Calculated properties

Zn<sub>2</sub>Ag<sub>2</sub>AlAs (P4mm) / PBE / density of states within about 0.2 eV of the Fermi energy: 0.257 states/eV per atom
FeCoPtNi (Pmmm) / LDA / density of states within about 0.2 eV of the Fermi energy: 0.790 states/eV per atom / ⟨v<sub>F</sub>⟩: 3.505 10⁵ m/s / spin polarization near the Fermi level: -33.64 % / largest atomic spin magnetic moment: 2.791 μ_B
hexagonal diamond silicon (P6<sub>3</sub>/mmc) / r2SCAN+rVV10 / ΔE relative to Ia-3: -159.1 meV atom⁻¹
CuAlCr<sub>4</sub>S<sub>8</sub> (F-43m), at p = 4 GPa / PBE / net magnetization: 0.9 μB per atom
TaAl (P4/mmm) / PBEsol / frequency of the lowest Γ-point optical mode (negative values denote imaginary frequencies): 218.1 cm^-1
ScBN<sub>2</sub> (C2/m), -1.2% biaxial strain parallel to (001) / PBE / distance from N to its farthest first-shell neighbor: 1.547 Å / strain component in the direction normal to (001): 1.349 %
Ga<sub>5</sub>As<sub>4</sub>Sb (Cm), ε_[010] = +3%, uniaxial / HSE06@PBE (remark: doubtful: a single step from semilocal orbitals may not be sound here) / calculated min. direct gap: 0.670 eV
Ni<sub>2</sub>CuAl (P3m1) / revPBE / density of states within about 0.4 eV of the Fermi energy: 0.606 states/eV per atom
KLaZr<sub>2</sub>O<sub>6</sub> (I-42m), at p = 4.5 GPa / HSE06 / calculated min. direct gap: 5.575 eV
zinc-blende BP (F-43m), -3% uniaxial strain along [110], other dimensions held / CHGNet 0.3.0 (machine-learned potential) / strain energy: 6.587 meV atom⁻¹ / longitudinal stress in uniaxial tension (+) or compression (−): -5.950 GPa
ε-indium monoselenide, -1.6% biaxial strain parallel to (0001) / HSE06@PBE / calculated min. direct gap: 1.210 eV [expt.: unstrained InSe (P-6m2): band gap = 1.31 eV (4 K, near-band-edge photoluminescence peak)]
NiCuAl2 (Imm2), +0.5% uniaxial strain along [001] / PET-MAD-S 1.6 (machine-learned potential) / V/N: 13 Å³/atom
cubic rhenium trioxide, initial space group Im-3 / PBEsol / density of states within about 0.4 eV of the Fermi energy: 0.225 states/eV per atom / ΔE relative to Pm-3m: -9.57 meV atom⁻¹
LiPt2S3 (R-3m) / PBEsol / bulk elastic modulus: 50 GPa
Ga7P4As3 (R3) / LDA / electron effective mass m*: 0.07 m₀
HfTi<sub>2</sub>C<sub>3</sub> (C2/m) / PBE / ΔE<sub>f</sub>: -0.9 eV per atom
A-gadolinium oxide, ε_[0001] = +0.8%, uniaxial / r2SCAN / largest atomic spin magnetic moment: 6.753 μ_B
WMoS<sub>4</sub> (P-6m2), -2% biaxial strain parallel to (0001) / LDA / calculated min. direct gap: 1.867 eV [expt.: unstrained Mo0.5W0.5S2 (alloy, 2H, P63/mmc): smallest direct gap = 1.94 eV (80 K, reflectance spectroscopy)]
SbGa<sub>2</sub>AlP<sub>4</sub> (P-4m2) / MACE-MPA-0 (machine-learned potential) / frequency of the lowest Γ-point optical mode (negative values denote imaginary frequencies): 31.35 cm^-1
NbW<sub>3</sub>S<sub>7</sub>Se (Pm) / GFN1-xTB (tight binding) / density of states within about 0.4 eV of the Fermi energy: 0.326 states/eV per atom / Hill-averaged shear modulus G<sub>H</sub>: 30.00 GPa / polycrystalline Young's modulus (Hill): 76.81 GPa
thallium chloride (Fm-3m) / PBE (remark: without LO-TO splitting) / highest optical phonon frequency at Γ: 60 cm^-1 [expt.: TlCl (Pm-3m): zone-centre TO phonon = 63.7 cm⁻¹ (table mostly at 300 K)]
Zr<sub>2</sub>TiGeO<sub>8</sub> (Cm), at p = 5 GPa / PBEsol / electron effective mass m*: 1.97 m₀
Au<sub>3</sub>Cu<sub>3</sub>Sn<sub>2</sub> (P-6m2), +1% biaxial strain parallel to (0001) / PET-OMat-S (machine-learned potential) / V/N: 18 Å³/atom
cesium antimonide (P6<sub>3</sub>/mmc) / r2SCAN / V/N: 56 Å³/atom